## Ge₃Sn₃N₈ [Imm2, no. 44]
PBE results
volume: 12 Å³ per atom

## TaSi₄C₅ [P3m1, no. 156]
PBE results
density of states within about 0.2 eV of the Fermi level: 0.264 states/eV per atom

## AlGaSb₂ [P3m1, no. 156]
r2SCAN results
volume: 29 Å³ per atom

## cubic BZO [Pm-3m, no. 221], -0.8% strain applied along the [111] axis
LDA results
remark: without LO-TO splitting
top optical phonon: 530 cm⁻¹
lab value: unstrained BaZrO3 (cubic perovskite, Pm-3m): highest zone-centre phonon 516 cm⁻¹ (single crystal, infrared reflectivity with Kramers-Kronig analysis)

## Ga₂InP₃ [P6₃mc, no. 186]
r2SCAN results
volume: 22 Å³ per atom

## Ta₂Hg₂O₇ pyrochlore
PBE results
mean electron mass: 0.22 electron masses

## SnPbO₂ [P4mm, no. 99], -1% strain applied along the [001] axis
PBE+D3(BJ) results
lowest optical phonon at the zone centre (negative if imaginary): 97.72 cm⁻¹

## InSc₂YN₄ [P4/mmm, no. 123]
SevenNet-0 (machine-learned potential) results
elastic constant C44: 94.56 GPa

## In₂Ge₂O₅ [P-3m1, no. 164], at the lattice parameters of Lu₂Ge₂O₅
rVV10 results
mean distance to the nearest neighbour: 2.290 Å
mean distance from the In site to its 3 nearest neighbours: 2.125 Å

## InCuAg₂Au [R3m, no. 160], pressurized to 6 GPa
PBEsol results
volume: 16 Å³ per atom

## alpha-titanium, [0001], [1-100] shear strain component = +5.4%
PBE results
lowest optical phonon at the zone centre (negative if imaginary): 124.9 cm⁻¹

## BiTeCl [P63mc]
PBE+D3(BJ) results
lattice constant a: 4.245 Å
lattice constant c: 12.45 Å
density: 6.362 g/cm³
mean distance to the nearest neighbour: 2.990 Å
lab value: a = 4.241 Å